{"compound": "trigonal GaBP2", "space_group": "No. 156", "system": "+1% strain applied along the [1-100] axis", "method": "DFT (PBEsol)", "lowest ω_opt(Γ) (< 0 if imaginary) [cm⁻¹]": 113.8, "mean phonon thermal conductivity κ_ph at a temperature of 300 K [W/m-K]": 52.00, "lattice contribution to the thermal conductivity normal to the c axis at room temperature [W/m-K]": 54.70, "c-axis lattice thermal conductivity at room temperature [W/m-K]": 46.60, "lattice thermal conductivity (κ_xx + κ_yy + κ_zz)/3 at room temperature with one isotope per element [W/m-K]": 55.42}
{"compound": "trigonal MoW3Se2Te6", "space_group": "No. 156", "method": "r²SCAN+rVV10", "lowest ω_opt(Γ) (< 0 if imaginary) [cm⁻¹]": 15.40}
{"compound": "orthorhombic Bi4Se3O4", "space_group": "No. 38", "method": "HSE03", "atomic volume [Å³ per atom]": 19.7}
{"compound": "orthorhombic CuYSrSe3", "space_group": "No. 63", "method": "r²SCAN+rVV10", "harmonic mean of the directional hole effective masses [m₀]": 0.505}
{"compound": "rhombohedral Pt2Ti2GeSi", "space_group": "No. 160", "method": "rSCAN", "formation energy from the elements [eV atom⁻¹]": -1.00}
{"compound": "tetragonal Be4CdSSe4", "space_group": "No. 119", "method": "DFT (PBEsol)", "elastic tensor component C33 [GPa]": 125.4, "elastic tensor component C44 [GPa]": 46.83, "isotropic Poisson ratio (VRH)": 0.271, "longitudinal wave speed c_L in a polycrystal [km s⁻¹]": 5.357, "speed of sound (shear waves, polycrystal) [km s⁻¹]": 3.002, "Debye characteristic temperature from elastic data [K]": 378.3}
{"compound": "tetragonal dialuminum triselenide (Al2Se3)", "space_group": "No. 109", "method": "DFT-LDA", "atomic volume [Å³ per atom]": 26.2, "observed": "Al2Se3 (Cc): volume 24.63 Å³/atom (diffraction)"}
{"compound": "Sr2MnO4", "space_group": "I4/mmm", "system": "+2.4% biaxial strain in the (100) plane", "method": "SevenNet-l3i5 (machine-learned potential)", "remark": "not the ground state", "ΔE vs. the undeformed cell [meV atom⁻¹]": 8.828, "mean in-plane stress (negative in compression) [GPa]": 4.245}
{"compound": "trigonal Sn3S2Se4", "space_group": "No. 164", "method": "r²SCAN+D3(BJ)", "atomic volume [Å³ per atom]": 25.2}
{"compound": "CaMg3Bi2N6", "space_group": "P1", "method": "HSE06 hybrid DFT", "theoretical band gap [eV]": 1.64}
{"compound": "chalcopyrite-type zinc tin antimonide", "system": "ε_biax = +0.75% in the (110) plane", "method": "r2SCAN meta-GGA", "ΔE vs. the undeformed cell [meV atom⁻¹]": 1.087, "mean in-plane stress (negative in compression) [GPa]": 0.731}
{"compound": "hexagonal Al6Zr2Y", "space_group": "No. 191", "method": "r²SCAN+SOC", "atomic volume [Å³ per atom]": 18.8}
{"compound": "tetragonal SnSiO4", "space_group": "No. 82", "system": "-3.6% strain applied along the [100] axis", "method": "DFT-LDA", "atomic volume [Å³ per atom]": 15.6}
{"compound": "rhombohedral TiSc2CaO6", "space_group": "No. 146", "method": "r2SCAN meta-GGA", "harmonic mean of the directional hole effective masses [m₀]": 2.052}
{"compound": "TlYTe2", "space_group": "R3m", "system": "on the lattice of TlBiTe2", "method": "DFT (PBEsol)", "remark": "without LO-TO splitting", "highest optical phonon frequency at Γ [cm⁻¹]": 165}
{"compound": "Cd4SO3", "space_group": "P-43m", "method": "PET-OMat-S (machine-learned potential)", "bulk modulus B_0 [GPa]": 79}
{"compound": "monoclinic AuAsO2", "space_group": "No. 11", "method": "r2SCAN meta-GGA", "remark": "doubtful: it relaxed to a cell whose proportions differ from the given one's by over 8%", "speed of sound (shear waves, polycrystal) [km s⁻¹]": 1.180, "Debye characteristic temperature from elastic data [K]": 157.2}
{"compound": "rhombohedral ZnLaPO", "space_group": "No. 166", "system": "-3% strain applied along the [11-20] axis", "method": "HSE03", "theoretical E_g (direct) [eV]": 1.782, "ΔE vs. the undeformed cell [meV atom⁻¹]": 8.050, "uniaxial stress (+ tensile, − compressive) [GPa]": -4.657, "observed": "unstrained ZnLaPO (P4/nmm): band gap 1.5 eV (approximate)"}
{"compound": "tetragonal Mo5W3", "space_group": "No. 123", "system": "at the lattice parameters of W3Cr5", "method": "HSE06 hybrid DFT", "D(E) averaged from about 0.2 eV below to about 0.2 eV above E_F [states/eV per atom]": 0.298}
{"compound": "W2Mo2S7Se", "space_group": "P3m1", "system": "-1.5% biaxial strain in the (0001) plane", "method": "PET-OMAD-S+D3(BJ) (machine-learned potential)", "atomic volume [Å³ per atom]": 16.3}
{"compound": "trigonal ZnMg3O4", "space_group": "No. 156", "system": "-1% strain applied along the [0001] axis", "method": "HSE06 hybrid DFT", "theoretical E_g (direct) [eV]": 3.774}
{"compound": "Au3Cu", "space_group": "I4/mmm", "method": "optB88-vdW", "D(E) averaged from about 0.2 eV below to about 0.2 eV above E_F [states/eV per atom]": 0.288, "⟨v_F⟩ [10⁵ m/s]": 11.25}
{"compound": "tetragonal SnSrNa2S4", "space_group": "No. 121", "method": "DFT (PBEsol)", "formation energy from the elements [eV atom⁻¹]": -1.18}
{"compound": "orthorhombic Zn2HgSeTe2", "space_group": "No. 44", "system": "-0.5% strain applied along the [010] axis", "method": "DFT (PBEsol)", "ΔE vs. the undeformed cell [meV atom⁻¹]": 0.128, "uniaxial stress (+ tensile, − compressive) [GPa]": -0.292}